Computed values

crystal; symmetry; system; method; remark; result; lab value
Be2 Hg1 Mg1 Te4; P-42m; -; MACE-MPA-0 (machine-learned potential); doubtful: the cell and its end members may not have kept one structure; alloy formation enthalpy from the P-43m parent compounds Be3HgTe4 and Mg3HgTe4 21.78 meV/atom; -
F3 Tl1 V1; Pm-3m; -; PBEsol+U; -; mean atomic volume 14.6 Å^3/atom; -
Cr1 Cu5; Cmmm; -; LDA; not the ground state; magnetization M 0.60 μB per atom; -
Pd2 Pt1 V1; P4/mmm; -2.4% biaxial strain in the (100) plane, other dimensions held; LDA; -; "electronic DOS in a window of about ±0.2 eV centered on the Fermi energy 1.072 states/eV per atom; average vF 2.329 10⁵ m/s; spin polarisation near the Fermi level 84.32 %; maximum local spin moment 1.149 μ_B"; -
Al3 B1 N2 P2; P-4m2; -; r²SCAN; -; theoretical minimum direct band gap 0.785 eV; -
Hf2 N3 Nb2; Imm2; -; AM05; -; theoretical VBM–CBM gap 0.00 eV; -
Ge2 Si3 Sn1; I-4m2; -1.2% uniaxial strain along [001]; r²SCAN; -; "E(ε) − E(0) 1.119 meV/atom; axial stress under uniaxial loading (tensile positive) -1.237 GPa"; -
Al3 As4 Ga5 Sb4; Amm2; -; PET-OMAD-S (machine-learned potential); -; mean atomic volume 25.7 Å^3/atom; -
Ca4 Co1; Pm-3m; -; MACE-MPA-0 (machine-learned potential); -; mean atomic volume 34.4 Å^3/atom; -
NaLiCdSiS2Se2; P1; -; r²SCAN; -; mean atomic volume 24.0 Å^3/atom; -
Pb1 Te1; P63/mmc; +2.4% biaxial strain in the (11-20) plane, other dimensions held; MACE-MPA-0 (machine-learned potential); without LO-TO splitting; highest Γ-point phonon frequency 96 cm-1; unstrained Pb1 Te1 (Fm-3m): highest zone-centre phonon = 31.69 cm⁻¹ (300 K, zone-centre TO phonon)
In1 S4 Sb1; P2/m; -0.5% uniaxial strain along [010]; HSE06+D3; -; "theoretical minimum direct band gap 1.625 eV; E(ε) − E(0) 0.239 meV/atom; axial stress under uniaxial loading (tensile positive) -0.584 GPa"; -